DFT results

PBEsol predicts that BeCdNBr (P3m1) (at 5 GPa) has a cell parameter a of 3.575 angstrom, a unit cell dimension c of 6.110 angstrom, a calculated density of 5.288 g cm⁻³, an avg. NN distance rNN of 1.884 angstrom and an average nearest-neighbor distance at the 3-coordinate Br site of 2.381 angstrom. PBEsol gives Bi2Se (#164) (+2.4% (10-10) biaxial strain) a mean atomic volume of 30.7 Å³ per atom. r²SCAN+rVV10 predicts that Pb2BiTaO6 (#25) has a me* of 0.54 m0. SevenNet-0 (machine-learned potential) predicts that InGaBAs3 (P3m1) has a heat of formation of 0.05 eV per atom. LDA gives Al2NAs (Pmn21) (-1% uniaxial strain along [100]) a maximum first-shell bond length around aluminum of 1.963 angstrom and an average lateral strain of 0.275 %. PBE gives a 2D slab of stannous sulfide an avg. NN distance rNN of 2.729 angstrom, a thickness excluding van der Waals radii of 2.423 angstrom, a cell parameter a of 4.891 angstrom and an average nearest-neighbor distance at the 4-coordinate S site of 2.729 angstrom. LDA predicts that HgZnSeTe (#160) (-3% (10-10) biaxial strain) has a mean atomic volume of 26.7 Å³ per atom. r2SCAN predicts that TaTiRu3Co3 (P4mm) has a cell parameter a of 3.724 angstrom, a unit cell dimension c of 7.451 angstrom, a calculated density of 11.39 g cm⁻³ and an avg. NN distance rNN of 2.574 angstrom. PBE predicts that Pb2CGe (#115) (+2.25% [001]/[100] shear strain) has an avg. NN distance rNN of 2.483 angstrom, a shortest C nearest-neighbour distance of 2.399 angstrom and a maximum first-shell bond length around carbon of 2.413 angstrom. LDA gives a 2D slab of gallium monosulfide (remark: doubtful) a hole effective mass (harmonic mean over directions) of 3.291 m0. PBEsol gives Ga4PAs3 (Pm) (at 2 GPa) a maximum first-shell bond length around arsenic of 2.439 angstrom and a change in cell volume of -2.545 %. PET-MAD-S 1.6 (machine-learned potential) predicts that ordered Ge0.9Si0.1 (#119) (+3.6% [001]/[100] shear strain) has an energy difference ΔE with respect to the unstrained lattice of 4.223 meV/atom and a shear stress component of 1.685 GPa. r2SCAN predicts that ordered Cd0.5Zn0.5Se (#115) has a hole effective mass (harmonic mean over directions) of 0.256 m0. BLYP predicts that NaSn2As2 (#166) (+1% (0001) biaxial strain) has a D(E) averaged from about 0.2 eV below to about 0.2 eV above EF of 0.384 states/eV per atom, an energy difference ΔE with respect to the unstrained lattice of 1.329 meV/atom and a mean in-plane stress σ∥ (positive = tensile) of 0.716 GPa. PET-MAD-S 1.6 (machine-learned potential) gives ZrTiTa2Si2 (#38) a heat of formation of -0.27 eV per atom. PET-OMAD-S (machine-learned potential) gives Sn3SSeTe (#8) a softest optical mode frequency at q = 0 (negative if unstable) of 31.87 1/cm. PBE+D3 predicts that PbSn2C3 (#156) (-1% strain applied along the [0001] axis) has an energy difference ΔE with respect to the unstrained lattice of 1.311 meV/atom and a σ (uniaxial, tension positive) of -2.469 GPa. r²SCAN+rVV10 gives PtIrGeSi (Pmn21) (+1% uniaxial strain along [010]) a calculated band-gap energy of 0.00 eV. r2SCAN gives fluorite thorium(IV) oxide a heat of formation of -4.20 eV per atom. Measurements on it find a formation enthalpy of -1227 kJ/mol (298 K). PBEsol gives SrTi2GeO6 (#123) (at a pressure of 4 GPa) a change in cell volume of -1.984 %. PET-MAD-S 1.6 (machine-learned potential) predicts that stannite copper cadmium tin selenide (#121) (+1% (001) biaxial strain) has a mean atomic volume of 24.8 Å³ per atom. In experiments on unstrained Cu2CdSnSe4 (I-42m), the volume is 24.26 Å³/atom (diffraction). SCAN predicts that Hf2ZrTiO8 (#25) (at a pressure of 3 GPa) (remark: doubtful) has a me* of 3.34 m0. PBEsol gives a sheet of Ge2SSe (+1% biaxial strain in its plane) a softest optical mode frequency at q = 0 (negative if unstable) of 74.51 1/cm. LDA gives TiMo2 (#139) a D(E) averaged from about 0.2 eV below to about 0.2 eV above EF of 0.749 states/eV per atom and an average vF of 5.112 10⁵ m/s. PBE predicts that CuYOS (#160) has a calculated direct band gap of 1.077 eV. PBE predicts that 14H-SiC (P3m1) has a cell parameter a of 3.100 angstrom, a unit cell dimension c of 35.49 angstrom, a calculated density of 3.156 g cm⁻³, an avg. NN distance rNN of 1.898 angstrom, a shortest C nearest-neighbour distance of 1.897 angstrom and a maximum first-shell bond length around carbon of 1.906 angstrom. Measurements on it find a = 3.08, c = 35.277 Å (diffraction). Measurements on SiC (4-layer polytype, P63mc) find a density of 3.18 g/cm³ (ceramic, sintered, mixed 4H/6H, powder with 0.38 wt% O). PBEsol predicts that aluminium arsenide (-3% (001) biaxial strain) (remark: without LO-TO splitting) has a highest phonon wavenumber at q = 0 (without LO–TO splitting) of 372 1/cm. In the lab, unstrained AlAs (zinc blende, F-43m) shows a highest zone-centre phonon of 363 cm⁻¹ (Raman). LDA predicts that ordered Sn0.5Ge0.5Pb3 (#111) (+1.5% (001) biaxial strain) has a D(E) averaged from about 0.2 eV below to about 0.2 eV above EF of 0.265 states/eV per atom. PBE predicts that Pb2TiRuO6 (#123) has a D(E) averaged from about 0.2 eV below to about 0.2 eV above EF of 0.411 states/eV per atom. r2SCAN predicts that monoclinic tungsten diphosphide (at a pressure of 6 GPa) has a cell parameter a of 8.408 angstrom, a b lattice parameter of 3.150 angstrom, a unit cell dimension c of 7.422 angstrom, a calculated density of 9.521 g cm⁻³, an avg. NN distance rNN of 2.363 angstrom and a shortest P nearest-neighbour distance of 2.160 angstrom. Experimentally, WP2 (alpha, monoclinic OsGe2-type, C2/m) has a = 8.49, b = 3.162, c = 7.456 Å (single crystal, single-crystal X-ray diffraction, on the paper's own axes). Experimentally, WP2 (α, C2/m) at ambient pressure has a density of 9.3 g/cm³. r²SCAN+D3(BJ) gives HgGeF6 (#123) a cell parameter a of 4.097 angstrom, a unit cell dimension c of 8.790 angstrom, a calculated density of 4.357 g cm⁻³ and an avg. NN distance rNN of 1.927 angstrom. SevenNet-0 (machine-learned potential) gives CuGaO2 (P3m1) a bulk modulus of 112 GPa. Experimentally, CuGaO2 (delafossite, R-3m) has a bulk modulus of 202 GPa (powder).